Computed values

orthorhombic magnesium germanium nitride (space group Pna21); HSE; calculated minimum vertical gap between the valence and conduction bands 4.14 eV [measured: MgGeN2 (Pna21): band gap 4.28 eV (film, optical transmittance)]
monoclinic Li1 S1 Si6 (space group C2/m); HSE; calculated minimum vertical gap between the valence and conduction bands 1.36 eV